Compound; Symmetry; Case; Method; Remark; Result; lab value
tetragonal V6WRu; P4/mmm, No. 123; -; PBEsol; -; volume 13.2 Å³/atom; -
monoclinic Cd3Zn2Se3TeS; Cm, No. 8; -; PBEsol; -; calculated smallest direct gap 0.338 eV; -
KSrSiO3F; P-6m2; -; SevenNet-0 (machine-learned potential); -; formation energy -2.68 eV/atom; -
half-Heusler NbIrGe; -; -; PBEsol; doubtful; hole mass (harmonic mean over directions) 0.665 m_e; -
triclinic C24H15F6O8AsS8; P-1, No. 2; -; HSE06+D3; -; "density 1.993 g/cm³; mean distance to the nearest neighbour 1.327 Å; lattice constant a 7.191 Å; lattice constant b 10.43 Å; lattice constant c 10.90 Å; mean distance from the As site to its 6 nearest neighbours 1.743 Å"; a = 7.225, b = 10.486, c = 10.834 Å (270 K, synchrotron X-ray diffraction, on the paper's own axes)
monoclinic Bi2Te3 (bismuth(III) telluride); P21/m, No. 11; -; PBEsol; -; "onset of strong absorption (10 per μm) 1.061 eV; reflectance at 589 nm 66.94 %; extinction coefficient at 589 nm 4.876; refractive index at 193 nm 1.509; extinction coefficient at 193 nm 1.569"; Bi2Te3 (R-3m): refractive index = 9.2 (single crystal, at 11000 nm, 118 K, infrared)
WC-type tantalum mononitride; -; -; PBEsol; -; volume 10.7 Å³/atom; volume = 10.78 Å³/atom (diffraction)
monoclinic GaSb2Se; C2/m, No. 12; -; PBEsol; -; volume 30.0 Å³/atom; -
triclinic C10H8N2O2S; P-1, No. 2; -; optB88-vdW; doubtful: it includes the strain energy of another functional's geometry; formation energy -0.11 eV/atom; -
tetragonal Zn2InSb2; I4/mmm, No. 139; -1.2% biaxial strain in the (110) plane; PBEsol; -; "density of states within about 0.2 eV of the Fermi level 0.352 states/eV per atom; energy relative to the unstrained cell 0.969 meV/atom; mean in-plane stress, positive in tension -0.621 GPa"; -
trigonal TaNb2MoCo8; P3m1, No. 156; at 10 GPa; PBEsol; -; volume 11.7 Å³/atom; -
Rb3SbF6; R3; -2% biaxial strain in the (0001) plane; HSE06; -; "lattice constant a 6.730 Å; lattice constant c 16.13 Å; density 3.875 g/cm³; mean distance to the nearest neighbour 2.340 Å; shortest distance from F to its first shell of neighbours 2.065 Å; longest distance from F to its first shell of neighbours 2.301 Å"; -
monoclinic Cs2SrSnGeTe4; Cm, No. 8; on the lattice of Cs2SrSnGeSe4; evGW0@r²SCAN; -; calculated smallest direct gap 1.705 eV; -
rhombohedral BaSrCd2; R3m, No. 160; -; r2SCAN; -; volume 42.6 Å³/atom; -
trigonal AgCuBrI; P3m1, No. 156; -; HSE06; -; volume 29.6 Å³/atom; -
LaCoGaSi; Cmcm; -; MACE-MPA-0 (machine-learned potential); -; lowest optical phonon at the zone centre (negative if imaginary) -68.22 cm⁻¹; -